Computed values

When kalsilite (KAlSiO₄) in P6₃ is calculated with DFT-r2SCAN, the clamped-ion permittivity ε_∞ computed with the r2SCAN functional is 2.36. When tetragonal Sr₂CaWO₆ in I4/m is calculated with G₀W₀@r2SCAN, the bandgap calculated with G0W0 is 5.12 eV. When Sr2CaWO6 (double perovskite, P21/c) is measured, the band gap is 3.51 eV (powder, optical gap quoted from earlier work). When hexagonal HfTi₆Sn₄ in P6₃/mmc is calculated with DFT-r2SCAN (remark: the magnetic order is undecided), the site magnetic moment (max.) is 0.80 μ_B, the volume magnetization μ_0M is 0.03 T, the absolute value of the spin polarization at E_F is 2 % and the lowest energy among non-FM spin configurations, referenced to FM is -4 meV per magnetic atom. When Nb24Si48C in C222 (no spin) is calculated with DFT-r2SCAN, the E_f is -0.49 eV atom⁻¹. When tetragonal Mo₈Cr in I4/mmm is calculated with r2SCAN+rVV10, the atomic volume is 15.2 Å³ per atom. We ran the study of adsorption in HSE06+D4 (starting from r2SCAN's structures) on the (10-10) surface of LiCl in P63mc and found that its ΔE_H* (HSE06+D4) is 2.22 eV. When triclinic Co₃Ni₉P₄ in P1 is calculated with DFT-r2SCAN, the E_f is -0.39 eV atom⁻¹. When monoclinic Ca₃MnFe₁₂Ti₁₆O₄₈ in Cm is calculated with r2SCAN+U, the net magnetic moment μ is 0.54 Bohr magnetons per atom. When hexagonal Ta₄H₃Se₂S₆ in P6̄m2 is calculated with DFT-r2SCAN, the shear modulus of elasticity is 27 GPa and the elastic modulus is 66 GPa. We ran r2SCAN, against HSE06's band edges on Lu substituting for Ti in tetragonal perovskite BaTiO₃ and found that its acceptor level above the VBM is 0.34 eV and its deepest defect level measured from the nearest band edge is 0.34 eV. When orthorhombic Mg₂CdSe₃ in Cmc2₁ is calculated with DFT-HSE06, the calculated electronic band gap is 2.98 eV. When triclinic PdIn₇V₈O₃₂ in P1̄ is calculated with DFT-HSE06, the atomic volume is 13.5 Å³ per atom. When the (01-12) surface of CuPaF6 in R-3 is calculated with r2SCAN+rVV10, the surface formation energy is 0.26 J/m2. We ran r2SCAN+rVV10 on a (103)-oriented tetragonal NbXe₈I₇F₅₆ surface in I4 (remark: perhaps lowered by a distortion) and found that its surface formation energy is 0.14 J/m2. We ran DFT-r2SCAN on cubic La₄Ir₆O₁₉ in I23 (remark: the magnetic order is undecided) and found that its net magnetic moment μ is 0.00 Bohr magnetons per atom. We ran DFT-r2SCAN on La12Ni6Ge in Im-3 and found that its shear modulus of elasticity is 7 GPa and its elastic modulus is 20 GPa. When cubic Ba₃InO in Pm3̄m is calculated with DFT-r2SCAN, the net magnetic moment μ is 0.16 Bohr magnetons per atom. We ran DFT-r2SCAN on a (100)-oriented perovskite LaScO₃ surface (atoms: as cut, against: GaAs) and found that its ionization potential (semilocal DFT) is 7.45 eV and its semilocal EA is 2.93 eV. When trigonal Ca₇Mg₄VO₁₂ in P3m1 is calculated with PBE0, the E_f is -2.83 eV atom⁻¹. When orthorhombic La₂Ni₂Zn in Immm is calculated with r2SCAN+rVV10, the E_f is -0.31 eV atom⁻¹. When orthorhombic Hf₃AlC in Cmcm is calculated with DFT-r2SCAN, the atomic volume is 17.3 Å³ per atom. We ran DFT-r2SCAN on a (001)-oriented orthorhombic Gd₂Pt surface in Pnma and found that its surface formation energy is 0.94 J/m2. When orthorhombic MgVO₃ in Cmcm (transition: Néel) is calculated with HSE06 fit to orders, the mean-field Néel temperature T_N from HSE06 energy mapping is 11 K, the paramagnetic Curie temperature θ_p by energy-mapping analysis with HSE06 is 6 K, the HSE06 spin-wave bandwidth from exchange constants fitted to magnetic orderings is 11 meV and the magnon velocity from HSE06 energy mapping is 1.0 km/s. We ran DFT-r2SCAN on monoclinic ZrTi₂O₆ in C2/m and found that its D_calc is 4.52 g/cm3, its E_compound − E_competing phases is 51 meV/atom and its cohesion energy is 6.98 eV atom⁻¹. Experimentally, ZrTi2O6 (srilankite, Pbcn) has a density of 4.77 g/cm³. When orthorhombic Ti₅In₂O₂ in Imma is calculated with DFT-r2SCAN, the D_calc is 5.82 g/cm3, the E_compound − E_competing phases is 90 meV/atom, the cohesion energy is 5.09 eV atom⁻¹ and the electronic DOS g(E_F) is 0.46 per eV per atom. We ran r2SCAN+rVV10 on monoclinic HfSn₂F₈ in C2/m and found that its atomic volume is 16.6 Å³ per atom. When ScZrMnNi3 in R3m is calculated with DFT-r2SCAN, the site magnetic moment (max.) is 3.14 μ_B, the volume magnetization μ_0M is 0.41 T, the absolute value of the spin polarization at E_F is 1 % and the lowest energy among non-FM spin configurations, referenced to FM is 63 meV per magnetic atom. When triclinic Ga₂AlAsSe₃ in P1 is calculated with DD-RSH-CAM with spin-orbit coupling, the calculated smallest vertical gap relative to the band gap E_g, both from DD-RSH-CAM is 0.02 eV. We ran r2SCAN+U on triclinic YMnW₂O₈ in P1̄ and found that its compression modulus is 139 GPa. We ran DFT-r2SCAN on a (311)-oriented cubic Ni₂GaO₄ surface in Fd3̄m and found that its surface formation energy is 1.52 J/m2. When monoclinic Ti₇NbS₂₄ in Cm is calculated with r2SCAN+rVV10, the atomic volume is 18.6 Å³ per atom. When monoclinic Hf₄ZrC₄ in C2/m is calculated with DFT-r2SCAN, the D_calc is 11.21 g/cm3, the E_compound − E_competing phases is 17 meV/atom, the cohesion energy is 7.88 eV atom⁻¹ and the electronic DOS g(E_F) is 0.23 per eV per atom.